First-principles data

In2S3 in R-3c; PET-OMAD-S (machine-learned potential); average volume per atom 22.0 Å^3/atom [experiment: volume 21.83 Å³/atom (diffraction)]
Al₇V₆Ba₇ in #164; GGA-PBE; average volume per atom 27.6 Å^3/atom
VLi₇As₄ in #15; PET-MAD-S 1.6 (machine-learned potential); average volume per atom 17.9 Å^3/atom
GaAlCu₂O₄ in #164; GGA-PBE; average volume per atom 10.9 Å^3/atom
Fe₃PdF₈ in #1; PBE+U; average volume per atom 12.1 Å^3/atom
TiMnAsSb in #156; MACE-MPA-0 (machine-learned potential); average volume per atom 18.9 Å^3/atom
Zn₆SSe₃Te₂ in #156, pressure: 1.5 GPa; PW91; average volume per atom 24.2 Å^3/atom
alpha-Li₂O, pressure: 3 GPa; r²SCAN; average volume per atom 7.7 Å^3/atom [experiment: Li2O (Fm-3m) at ambient pressure: volume 8.26 Å³/atom (diffraction)]